[DFT-PBEsol] (110)-oriented TiNbWAl surface (F-43m), 4.5 Å thin film: density of states within about 0.2 eV of the Fermi level = 1.134 states/eV per atom
[DFT-HSE06] InGa3PSb3 (Amm2), Bi-for-Sb substitution (next to 3 Ga and 1 In), sublattice concentration 1/12: theoretical widest gap near the Fermi level = 0.475 eV, theoretical gap between filled and empty levels = 0.475 eV
[DFT-r2SCAN] (001)-oriented SnGe2 surface (Imma), H-passivated thin film, t = 12.0 Å: theoretical smallest direct gap = 0.335 eV
[MACE-MPA-0 (machine-learned potential)] CoCu8 (Immm): volume = 12 Å³ per atom
[DFT-r2SCAN] CdHg2ZnTe4 (R3m), neutral Te vacancy (next to 4 Hg), 32-atom cell: mean outward shift of the defect site's first shell of neighbours = -0.506 Å, largest shift of a host atom = 1.171 Å
[DFT-PBEsol] SnGe4SiN8 (F-43m), neutral Si-on-Ge antisite, 28-atom cell: theoretical widest gap near the Fermi level = 1.952 eV, theoretical gap between filled and empty levels = 1.952 eV
[rVV10] NbTi2SnS8 (C2), atomically thin sheet, N = 2 layers: work function = 5.9 eV
[DFT-r2SCAN] HfFe5B2 (Immm): density of states within about 0.4 eV of the Fermi level = 0.383 states/eV per atom, spin polarisation near the Fermi level = -2.79 %, largest spin moment on one atom = 2.445 μB
[DFT-r2SCAN] wurtz-stannite Cu2CdSnS4, Hg-for-Cd substitution, sublattice concentration 1/4: substitution energy = 1.1 eV
[DFT-r2SCAN] (100)-oriented Sc2InN3 surface (P4/nmm), 6.4 Å thin film: theoretical band gap = 0.2 eV
[DFT-PBEsol] (11-20)-oriented MnPbTeO6 surface (P312), 7.7 Å thin film (remark: not the ground state): largest spin moment on one atom = 2.458 μB
[PET-OMat-S (machine-learned potential)] MgCd3Zn2Te5S (Cm): bulk modulus = 38 GPa
[DFT-r2SCAN] CsRbHCl (R3m), neutral Cs interstitial, supercell size: 28 atoms: net spin moment of the cell = 1 μB, largest spin moment on one atom = 0.035 μB
[SG4] 2H-TaSe2 (P63/mmc), Mg substituting for Ta, 1 in 8 (remark: doubtful: it includes the strain energy of another functional's geometry): substitution energy = 1.9 eV
[DFT-HSE06] Ti3CuGa3 (C2/m): density of states within about 0.4 eV of the Fermi level = 0.477 states/eV per atom
[DFT-HSE06] (100)-oriented Ir2Ni8Zn surface (C2/m), 12.2 Å thin film: magnetic moment = 0.8 μB per atom
[MGGAC] La2Pt4Al3Si (C222), Ga-for-Pt substitution (site 3 of 3), sublattice concentration 1/12: density of states within about 0.4 eV of the Fermi level = 0.531 states/eV per atom
[DFT-HSE06] (010)-oriented YbPd2Si surface (Pnma), 6.9 Å thin film: density of states within about 0.2 eV of the Fermi level = 0.554 states/eV per atom
[DFT-r2SCAN] BaMnNiP2 (I-4m2): volume = 18 Å³ per atom
[vdW-DF3-opt1] cubic SnO2 (Pa-3): volume = 11 Å³ per atom; vs experiment: SnO2 (P42/mnm): volume = 11.92 Å³/atom (diffraction)
[DFT-r2SCAN] SrPdGe3 (I4mm), Au-for-Pd substitution, sublattice concentration 1/5: density of states within about 0.4 eV of the Fermi level = 0.308 states/eV per atom
[DFT-r2SCAN] In2GaPSb2 (I-4m2), (100) surface, 4.4 Å film: surface energy = 0.4 J/m²
[DFT-r2SCAN] Hf5Ru4Zn (P4/mmm), neutral Zn vacancy, 40-atom cell, from the pure elements: formation energy = 1.7 eV
[DFT-r2SCAN] (110)-oriented TaPtAl surface (F-43m), 6.4 Å thin film: surface energy = 2.6 J/m²